Formula  Space group  Method  Remark  Result  experiment
BiHgN  C2/m  r²SCAN+rVV10  -  electrons per atom (filled shells, N 2p) 3.1; band centre from the Fermi level (filled shells, N 2p) -8.18 eV  -
Sr2NbN3  Cmc21, no. 36  r²SCAN  -  hole mass (along c) 3.1 m_e; hole mass (along a) 4.2 m_e; hole mass (along b) 11 m_e  -
CuAg4In  P4/mmm, no. 123  r²SCAN  -  nearest neighbours (Cu–Ag) 2.66 Å; nearest neighbours (Ag–Ag) 2.89 Å; nearest neighbours (In–In) 3.01 Å  -
Sr3Fe2TeO9  P-3m1, no. 164  r²SCAN+U  -  bulk modulus 151 GPa  -
BaGa2Sb2  Pnma, no. 62  r²SCAN+rVV10 shifted to the HSE06 gap  -  refractive index at long wavelengths 4.19; electronic permittivity 17.6; refractive index at 589 nm 4.87; birefringence at long wavelengths 0.204; birefringence at 589 nm 0.445; onset of direct absorption at 1 per μm 0.52 eV  -
Y3Zr4  P63/m, no. 176  r²SCAN  -  width of hyperbolic range 0.00 eV; mean interband ε2 from 800 to 2500 nm 40  -
Tl3DySc2S6  C2/m  r²SCAN  -  distance to the next valence band 0.92 eV  -
Sr2MgAu3Ge4  P-4m2, no. 115  r²SCAN  metallic, and in good metals electrons carry most of the heat  bulk over shear modulus 2.61; longitudinal sound speed 3.66 km/s; transverse sound speed 1.85 km/s; mean sound speed 2.07 km/s; Debye temperature 221 K; minimum lattice thermal conductivity 0.53 W/(m K)  -
Au3ZnGa2  Pmmn, no. 59  r²SCAN  -  states at the Fermi level per eV per atom of its element (Au 5d) 0.048; states at the Fermi level per eV per atom of its element (Zn 3d) 0.005; states at the Fermi level per eV per atom of its element (Ga 4s) 0.083; states at the Fermi level per eV per atom of its element (Ga 4p) 0.23  -
Ca2AgZn3Al4  P-4m2  r²SCAN  -  bulk modulus 66 GPa  -
Cs2IrI2Br4  I4/mmm, no. 139  r²SCAN+rVV10  -  nearest neighbours (Ir–Br) 2.50 Å; nearest neighbours (Ir–I) 2.66 Å; nearest neighbours (Cs–Br) 3.75 Å  -
K2SrMgSb2  Pmc21, no. 26  r²SCAN+rVV10  -  volume 33 Å³/atom  -
CaSc5Bi6  C2/m  r²SCAN+rVV10  -  plasma frequency 2.86 eV; rms Fermi velocity 6.70 ×10⁵ m/s; resistivity times mean free path 42.0 ×10⁻¹⁶ Ω m²; lowest plasma frequency 2.85 eV; highest plasma frequency 2.89 eV; resistivity times mean free path along best axis 41.6 ×10⁻¹⁶ Ω m²  -
La2CoPt3Ge4  P-4m2, no. 115  r²SCAN  -  log moment slope with log volume 0.91; hydrostatic bulk modulus 128 GPa  -
Nb2Ru5GaB2  P4/mbm, no. 127  r²SCAN  -  states at the Fermi level per eV per atom of its element (Nb 4d) 0.58; states at the Fermi level per eV per atom of its element (Ru 4d) 0.50; states at the Fermi level per eV per atom of its element (Ga 4s) 0.008; states at the Fermi level per eV per atom of its element (Ga 4p) 0.11; states at the Fermi level per eV per atom of its element (B 2p) 0.075  -
Pt2AgZn6  C2/m, no. 12  r²SCAN  -  elastic constant (C11) 179 GPa; elastic constant (C12) 134 GPa; elastic constant (C13) 100 GPa; elastic constant (C22) 170 GPa; elastic constant (C23) 122 GPa; elastic constant (C33) 184 GPa  -
TaNb4Sn  C2/m, no. 12  r²SCAN  -  nearest neighbours (Nb–Nb) 2.78 Å; nearest neighbours (Ta–Nb) 2.83 Å; nearest neighbours (Nb–Sn) 2.93 Å  -
Sc4MgAgIn2  R-3m, no. 166  r²SCAN  -  states at the Fermi level 0.83 per eV per atom  -
VCoAs  Pnma, no. 62  r²SCAN  -  mean spins with what they induce (V) 1.85 μB; mean spins with what they induce (Co) 0.24 μB  -
Mn(SCN)2·4H2O  P21/c, no. 14  r²SCAN+rVV10  -  volume 12 Å³/atom  volume 13.06 Å³/atom (diffraction)
AgCd2GaSe2S2  Pm, no. 6  r²SCAN+rVV10  -  permittivity at 633 nm (ε1) 7.3; permittivity at 633 nm (ε2) 1.6  -
L21 Co2TiAl  -  r²SCAN  -  log moment slope with log volume 1.97; hydrostatic bulk modulus 172 GPa  -
NiCu  C2/m, no. 12  r²SCAN  -  states at the Fermi level per eV per atom of its element (Ni 3d) 0.85; states at the Fermi level per eV per atom of its element (Cu 3d) 0.15  -
NiFeTa4O12  Cmmm, no. 65  r²SCAN+U  -  gap slope with pressure -14.1 meV/GPa; calculated gap slope with log volume 2.91 eV; log moment slope with log volume 0.07; hydrostatic bulk modulus 207 GPa  -